ErZn12 (I4/mmm): theory against experiment

### Volume
| source | value | notes |
|---|---|---|
| OFR2 | 14.62 Å³/atom | calculated |
| r2SCAN | 14.97 Å³/atom | calculated |
| measured | 15.65 Å³/atom | diffraction |